At the PET-OMat-S (machine-learned potential) level, K2RuO2F in P-3m1 shows a bulk elastic modulus of 79 GPa.

According to PET-OMat-S (machine-learned potential), InGa2Sb3 in C2221 (remark: without LO-TO splitting) has a highest Γ-point phonon frequency of 201 1/cm.

According to DFT (LDA), BaNiSe3 in P63/mmc has an E_f of -0.95 eV per atom.

At the PET-MAD-S 1.6 (machine-learned potential) level, AlInGaBSb2As2 in Pm shows an E_f of -0.09 eV per atom.

According to DFT-PBEsol, Ce3AlN in Pm-3m (remark: without LO-TO splitting) has a highest Γ-point phonon frequency of 404 1/cm.

According to DFT-r2SCAN, Pd2NiSn4 in R-3m has an average DOS within approximately ±0.2 eV of the Fermi level of 0.354 states/eV per atom.

According to DFT-PBEsol, Sr2ZnO3 in Immm has an atomic volume of 14.7 Å^3/atom.

According to HISS, Cu2AuIn in P4/mmm has an atomic volume of 15.5 Å^3/atom.

According to DFT-HSE06, Pd5AuAg2 in P2/m (remark: without LO-TO splitting) has a highest Γ-point phonon frequency of 201 1/cm.

At the DFT-PBEsol level, V4PdSi5 in P4/mmm shows a calculated band gap Eg of 0.00 eV.

According to DFT-r2SCAN, CGSe (CuGaSe2) in P3m1 (remark: without LO-TO splitting) has a highest Γ-point phonon frequency of 277 1/cm. In the lab, CuGaSe2 (I-42d) shows a highest zone-centre phonon of 257 cm⁻¹ (polarised infrared reflectivity).

At the MACE-MPA-0 (machine-learned potential) level, MgTiNi4 in F-43m shows an atomic volume of 12.7 Å^3/atom.

According to DFT-r2SCAN, C49 titanium disilicide in Cmcm has an average DOS within approximately ±0.2 eV of the Fermi level of 0.248 states/eV per atom.

At the DFT-r2SCAN level, Cd2Mg3ZnSe6 in P1 shows a bulk elastic modulus of 52 GPa.

According to DFT-PBEsol, Ti2NbTa3N6 in R3 has an E_f of -1.30 eV per atom.

At the r²SCAN+rVV10 level, Sn4S2Se5Te in P3m1 (remark: without LO-TO splitting) shows a highest Γ-point phonon frequency of 313 1/cm.